First-principles data

W18O49 (P2/m), +0.75% biaxial strain in the (001) plane; HSE06 hybrid DFT (remark: doubtful: the cell isn't fully relaxed); calculated band gap: 0.0 eV
C6H6F8O6 (C2/c); HSE06+D3(BJ); calculated band gap: 6.6 eV
Pt3SeS3Te2 (P3m1, no. 156), P3m1 ordered phase, 17% dissimilar pairs; vdW-DF-C09; calculated band gap: 0.0 eV
Al2B2P3Sb (P3m1), on the lattice of Al2B2P3As; HISS+SOC; calculated band gap: 0.0 eV
In2Ni12VNb (I4/mmm, no. 139); PBEsol+DMFT; calculated band gap: 0.0 eV
AgCa2 (I4/mmm, no. 139); GGA-PBEsol; calculated band gap: 0.0 eV
CuZnO2 (P3m1), +2% uniaxial strain along [1-100]; vdW-DF-cx; calculated band gap: 0.0 eV
C16H8N2 (P-1, no. 2), at 0.5 GPa; HSE06+D3; calculated band gap: 2.1 eV
AlAgPdHf (F-43m, no. 216); DFT-LDA; calculated band gap: 0.0 eV
Pt2TeSe6 (P-31m, no. 162); WC; calculated band gap: 0.0 eV
Na2FeC5N6H4O3 (Pnnm, no. 58); GGA-PBEsol; calculated band gap: 2.4 eV; vs measured: optical gap 2.5 eV (single crystal, along c, 100 K, polarized absorption)
AlNiPdHf (F-43m, no. 216), with the lattice vectors of HfPdAuAl; HSE06 hybrid DFT; calculated band gap: 0.0 eV
CuPt4Ni3 (P4/mmm, no. 123), +2% strain applied along the [001] axis; HSE06 hybrid DFT; calculated band gap: 0.0 eV
In2GaAlN4 (P3m1); GW (G0W0@PBE); calculated band gap: 1.0 eV
ZnIr3Mn2 (P4/mmm, no. 123); OFR2 (remark: not the ground state; doubtful: it relaxed to a cell whose proportions differ from the given one's by over 8%); calculated band gap: 0.0 eV
FeCs2BrF6 (I4/mmm, no. 139), +2.4% strain applied along the [110] axis; DFT-LDA (remark: doubtful: the gap is so narrow that the bands may be crossed or inverted); calculated band gap: 0.0 eV
In2Al2Ga2Te5Se (Cm), +4.5% uniaxial strain along [010]; rev-vdW-DF2; calculated band gap: 0.4 eV
Ag2ZnSiSTe3 (Cm); GGA-PBEsol; calculated band gap: 0.1 eV
Sn4Pt (Ccce, no. 68), +0.5% strain applied along the [100] axis; HSE12; calculated band gap: 0.0 eV; vs measured: unstrained Sn4Pt (orthorhombic Sn4Pt type, Ccce): band gap 0 eV (metallic, no gap)
Al2SbBi (R-3m, no. 166); PBEsol+SOC; calculated band gap: 0.0 eV
Y2Mg2O5 (P63/mmc, no. 194); GGA-PBEsol; calculated band gap: 2.8 eV
Al6YBN8 (P3m1, no. 156); HSE06 hybrid DFT; calculated band gap: 3.8 eV
In4Sr4AsP3 (Pm, no. 6), with the lattice vectors of Ba4In4AsP3; SG4; calculated band gap: 0.0 eV
Ga3ScC3 (P63/mmc, no. 194); SCAN+rVV10; calculated band gap: 0.6 eV